{"formula": "monoclinic InPbSb", "sg": "Cm, monoclinic", "xc": "HSE06", "calculated energy band gap [eV]": 0.00}
{"formula": "tetragonal PtPd3Ni4", "sg": "I4/mmm, tetragonal", "case": "(001) biaxial strain, ε = -1.5%", "xc": "TM", "DOS within ~0.2 eV of EF [states/eV per atom]": 1.306, "electron spin polarization in an energy window around EF [%]": -72.30, "maximum site-projected spin moment [Bohr magnetons]": 0.801}
{"formula": "trigonal Mo3WTi2C6", "sg": "P-3m1, trigonal", "xc": "PET-OMAD-S (machine-learned potential)", "min. optical phonon freq. at Γ (imag. as negative) [cm^-1]": 50.92}
{"formula": "hexagonal NaNbSe2", "sg": "P-6m2, hexagonal", "case": "at the lattice parameters of NaNbS2", "xc": "HSE06", "mean NN distance [Å]": 2.600, "average distance from the Se site to its 3 nearest neighbors [Å]": 2.549}
{"formula": "NiAl2Cu3", "sg": "Pmmm", "xc": "HSE06", "bulk modulus [GPa]": 140}
{"formula": "scheelite strontium tungsten oxide", "sg": "I41/a, tetragonal", "case": "(110) biaxial strain, ε = -1.2%", "xc": "r2SCAN", "elastic strain energy [meV/atom]": 2.191, "direction-averaged in-plane stress σip (positive for tension) [GPa]": -1.612}
{"formula": "InSbSe3", "sg": "Cmc21", "xc": "r2SCAN+D3(BJ)", "harmonic mean of the directional hole effective masses [m0]": 0.437}
{"formula": "orthorhombic Cs2TlPO4", "sg": "Imm2, orthorhombic", "xc": "GW (G0W0 from r2SCAN)", "calculated energy band gap [eV]": 5.46}
{"formula": "monoclinic Sb3Ga2P2As3", "sg": "Cm, monoclinic", "xc": "LDA", "remark": "doubtful: it includes the strain energy of another functional's geometry", "ΔHf [eV/atom]": 0.08}
{"formula": "MgZrZn", "sg": "P4/nmm", "xc": "PET-MAD-S 1.6 (machine-learned potential)", "remark": "doubtful: it relaxed to a cell whose proportions differ from the given one's by over 8%", "GH [GPa]": 32.36, "Hill-averaged Young's modulus [GPa]": 83.11, "C11 [GPa]": 98.10, "C12 [GPa]": 46.47, "C13 [GPa]": 52.41, "C33 [GPa]": 80.21}
{"formula": "monoclinic NiN4H6O4", "sg": "C2/m, monoclinic", "case": "pressurized to 2 GPa", "xc": "rev-vdW-DF2", "remark": "doubtful", "harmonic mean of the directional hole effective masses [m0]": 7.963}
{"formula": "TaPtS3Se", "sg": "P3m1", "xc": "rVV10", "V/N [Å^3/atom]": 20.6}
{"formula": "C16H6S6", "sg": "C2/c", "xc": "DD-r2SCANH", "calculated smallest valence-to-conduction band gap at the same k-point [eV]": 2.913}
{"formula": "Cu3TaS3Te", "sg": "R3m", "xc": "MACE-MPA-0 (machine-learned potential)", "C44 [GPa]": 25.42, "VRH Poisson's ratio": 0.220, "speed of sound (longitudinal, polycrystalline) [km s⁻¹]": 3.377, "transverse wave speed cT in a polycrystalline solid [km s⁻¹]": 2.023, "Debye characteristic temperature from elastic data [K]": 234.7}
{"formula": "trigonal Sr6Pt2Au", "sg": "P-31m, trigonal", "xc": "vdW-DF3-opt1", "calculated energy band gap [eV]": 0.00}
{"formula": "tetragonal NbAg5Zn4", "sg": "P4/mmm, tetragonal", "xc": "PBEsol", "V/N [Å^3/atom]": 15.5}
{"formula": "VSe", "sg": "P63/mmc", "case": "-1.2% biaxial strain in the (10-10) plane", "xc": "HISS", "remark": "not the ground state", "net magnetization [μ_B/atom]": 1.50}
{"formula": "tetragonal calcium tungsten oxide", "sg": "I41/a, tetragonal", "xc": "HSE06", "absorption edge at α = 10 μm⁻¹ [eV]": 6.050, "reflectance (589 nm) [%]": 11.20, "index of refraction at 589 nm": 2.006, "589 nm extinction coefficient": 0.000, "index of refraction at 193 nm": 3.027, "193 nm extinction coefficient": 0.931, "expt.": "refractive index = 1.9 (scheelite, at 589 nm)"}
{"formula": "monoclinic In5Te6", "sg": "C2/m, monoclinic", "xc": "PBEsol", "V/N [Å^3/atom]": 29.9}
{"formula": "tetragonal UNi2Ge2", "sg": "I4/mmm, tetragonal", "xc": "HSE06", "remark": "not the ground state", "V/N [Å^3/atom]": 16.0, "expt.": "volume = 15.96 Å³/atom (diffraction)"}
{"formula": "AlSr2NbO6", "sg": "P4/mmm", "xc": "MACE-MPA-0 (machine-learned potential)", "GH [GPa]": 97.29, "Hill-averaged Young's modulus [GPa]": 242.2, "VRH Poisson's ratio": 0.245, "speed of sound (longitudinal, polycrystalline) [km s⁻¹]": 7.452, "transverse wave speed cT in a polycrystalline solid [km s⁻¹]": 4.332, "Debye characteristic temperature from elastic data [K]": 616.1}
{"formula": "trigonal Mg3Zn5S6Te2", "sg": "P3m1, trigonal", "xc": "r2SCAN+rVV10+SOC", "calculated energy band gap [eV]": 0.63}
{"formula": "Ru2Ir9Co", "sg": "P4/mmm", "xc": "MS1", "DOS within ~0.4 eV of EF [states/eV per atom]": 0.878, "electron spin polarization in an energy window around EF [%]": 2.81}
{"formula": "MoCoGe", "sg": "Pnma", "case": "at 2 GPa", "xc": "PET-MAD-S 1.6 (machine-learned potential)", "V/N [Å^3/atom]": 13.0}